{"compound": "trigonal Sc2O2Se", "space_group": "No. 164", "system": "-2% [0001] uniaxial strain", "method": "LC-ωPBE", "computed band gap [eV]": 7.3}
{"compound": "Ba2Sb", "space_group": "Fm-3m", "method": "r2SCAN", "remark": "without LO-TO splitting", "top zone-centre optical mode [cm-1]": 107}
{"compound": "trigonal Ga2Ag2LaSr", "space_group": "No. 164", "system": "+2.4% uniaxial deformation along [11-20], cell otherwise fixed", "method": "r2SCAN", "DOS within ~0.2 eV of EF [states/eV per atom]": 0.866}
{"compound": "tetragonal La4Mg6CaBa", "space_group": "No. 139", "method": "HSE06", "volume per atom [Å^3/atom]": 33}
{"compound": "La2Cu2GeSn", "space_group": "P-6m2", "method": "PBEsol", "elastic constant C33 [GPa]": 89.74, "elastic constant C44 [GPa]": 48.55, "ħω_p (directional average) [eV]": 2.283, "in-plane Drude plasma frequency [eV]": 2.661, "unscreened plasma frequency along c [eV]": 1.213, "orientation-averaged ρλ product [10⁻¹⁶ Ω m²]": 44.10}
{"compound": "triclinic CaKI2Br", "space_group": "No. 1", "method": "PBEsol", "effective mass of electrons [m0]": 0.33}
{"compound": "tetragonal Hf2YN3", "space_group": "No. 139", "method": "PET-MAD-S 1.6 (machine-learned potential)", "G_VRH [GPa]": 147.0, "polycrystalline Young's modulus (Hill) [GPa]": 354.3, "elastic constant C11 [GPa]": 381.4, "elastic constant C12 [GPa]": 154.2, "elastic constant C13 [GPa]": 69.33, "elastic constant C33 [GPa]": 451.4}
{"compound": "tetragonal CaNa2SbH", "space_group": "No. 123", "method": "HSE06", "computed min. direct gap [eV]": 2.165}
{"compound": "ZrCu2Hg", "space_group": "Fm-3m", "system": "on the lattice of ZrCu2Zn", "method": "PBEsol", "DOS within ~0.2 eV of EF [states/eV per atom]": 0.305, "avg. Fermi velocity vF [10⁵ m/s]": 5.772}
{"compound": "orthorhombic Zn3MgS3Te", "space_group": "No. 31", "method": "PBEsol", "low-frequency dielectric constant": 9}
{"compound": "tetragonal Cd2NiCo", "space_group": "No. 123", "method": "LDA", "remark": "without LO-TO splitting", "top zone-centre optical mode [cm-1]": 240}
{"compound": "hexagonal CuSrGe", "space_group": "No. 194", "system": "biaxially strained by +1.6% in the (11-20) plane, cell otherwise fixed", "method": "PET-MAD-S 1.6 (machine-learned potential)", "remark": "without LO-TO splitting", "top zone-centre optical mode [cm-1]": 198}
{"compound": "cubic ZrZn6O8", "space_group": "No. 225", "method": "optPBE-vdW", "computed band gap [eV]": 1.1}
{"compound": "triclinic Rh2Cl2I3Br", "space_group": "No. 1", "method": "HSE06+D3", "ω_max(Γ) of the simulation cell [cm-1]": 299.3, "ΔH_mix relative to RhClI2 (C2/m) and RhClBr2 (C2/m) [meV/atom]": 2.759}
{"compound": "monoclinic GaInZnGeN4", "space_group": "No. 6", "method": "HSE06", "computed min. direct gap [eV]": 1.229}
{"compound": "triclinic Ni3Ru3W2MoNb3", "space_group": "No. 2", "method": "HSE06", "DOS within ~0.4 eV of EF [states/eV per atom]": 0.565, "ΔH_mix relative to NbMoRuNi (Pmmm) and NbWRuNi (Pmmm) [meV/atom]": -2.050}
{"compound": "Ca2MgNSb", "space_group": "P4/mmm", "method": "r²SCAN0+SOC", "volume per atom [Å^3/atom]": 21}
{"compound": "NaIrSSe", "space_group": "R3m", "method": "r2SCAN", "mh* (harmonic average over directions) [m0]": 1.014}
{"compound": "cubic AlW", "space_group": "No. 221", "method": "r²SCAN+D3(BJ)-ATM", "DOS within ~0.4 eV of EF [states/eV per atom]": 1.061, "ħω_p (directional average) [eV]": 7.806, "orientation-averaged ρλ product [10⁻¹⁶ Ω m²]": 5.041, "energy relative to the P4/nmm phase [meV/atom]": 480.5}
{"compound": "zinc-blende InP", "space_group": "F-43m", "system": "-1.5% biaxial strain in the (110) plane", "lab value": "unstrained InP (F-43m): volume 25.27 Å³/atom (diffraction)", "method": "PBEsol", "volume per atom [Å^3/atom]": 25}
{"compound": "trigonal IrLiRb2Br6", "space_group": "No. 164", "system": "under biaxial strain of +2.4% in the (11-20) plane", "method": "LDA", "computed band gap [eV]": 1.4}
{"compound": "orthorhombic V2Na2Br5Cl", "space_group": "No. 38", "method": "LDA", "remark": "not the ground state; doubtful: it includes the strain energy of another functional's geometry", "ΔEf [eV per atom]": -1.3}
{"compound": "rhombohedral Ge3Pb6C", "space_group": "No. 160", "method": "PET-OMAD-S (machine-learned potential)", "compression modulus [GPa]": 40}
{"compound": "monoclinic SnGaAl3As2Se", "space_group": "No. 8", "method": "PET-MAD-S 1.6 (machine-learned potential)", "G_VRH [GPa]": 33.25, "polycrystalline Young's modulus (Hill) [GPa]": 83.65, "ω_max(Γ) of the simulation cell [cm-1]": 358.6, "ΔH_mix relative to Ga4SnAs2Se (I-42m) and Al4SnAs2Se (I-42m) [meV/atom]": -0.214, "Poisson's ratio (Hill)": 0.258, "isotropic aggregate VP [km s⁻¹]": 4.942}
{"compound": "15R-SiC", "space_group": "R3m", "system": "-0.8% biaxial strain in the (11-20) plane", "method": "r2SCAN", "strain energy per atom [meV/atom]": 2.405, "average in-plane stress (tensile positive) [GPa]": -4.710}
{"compound": "rhombohedral Cu2AuLa", "space_group": "No. 160", "method": "PBEsol", "ΔEf [eV per atom]": -0.3}
{"compound": "orthorhombic WMo2Mn6", "space_group": "No. 69", "method": "SevenNet-l3i5 (machine-learned potential)", "compression modulus [GPa]": 129}
{"compound": "orthorhombic InS", "space_group": "No. 58", "system": "under biaxial strain of -3.6% in the (100) plane", "lab value": "unstrained InS (orthorhombic, Pnnm): smallest direct gap 2.58 eV (single crystal, 10 K, optical absorption)", "method": "GLLB-SC", "remark": "doubtful: the result may owe much to the strain of another method's geometry", "computed min. direct gap [eV]": 3.229}
{"compound": "hexagonal AuNiSr2P2", "space_group": "No. 187", "method": "HSE06", "compression modulus [GPa]": 75}
{"compound": "cubic AlCu2Ta", "space_group": "No. 225", "method": "PBEsol", "frequency of the lowest Γ-point optical mode (negative values denote imaginary frequencies) [cm-1]": 148.1, "electron-phonon coupling parameter": 0.451, "average distance an electron travels between collisions at 300 K [nm]": 4.994}
{"compound": "tetragonal NbTiO4", "space_group": "No. 119", "system": "+2% [001] uniaxial strain", "method": "PBEsol", "mean transverse normal strain [%]": -0.544}
{"compound": "trigonal Sn2TiHfC4", "space_group": "No. 156", "method": "PBEsol", "remark": "doubtful", "orientationally averaged electronic relative permittivity εr,∞": 12.24, "directionally averaged long-wavelength refractive index": 3.499}